Simulation summary

Within r2SCAN, CmO2 (Fm-3m) (biaxial ε∥ = -1.5%, (111) plane) (remark: doubtful) is found to have an electronic density of states near the Fermi level (within about 0.2 eV) of 0.575 states/eV per atom, an average vF of 2.024 10⁵ m/s and a spin polarization P close to the Fermi level of 100 %.
Within r2SCAN+rVV10, Ta6NiAl (Pm-3) is found to have a formation enthalpy of -0.1 eV per atom.
the sodium manganese fluoride Na2MnF6 (P-31m) (AFM, alternating (11-20) planes) was studied in G0W0+BSE, where its lowest direct exciton binding energy equals 5.226 eV and its energy of the lowest optically active exciton equals 5.191 eV.
In the lab, Ca2In (Pnma) shows a volume of 32.53 Å³/atom (diffraction). Within PBEsol, Ca2In intermetallic (Pnma) is found to have a volume of 31 Å3/atom.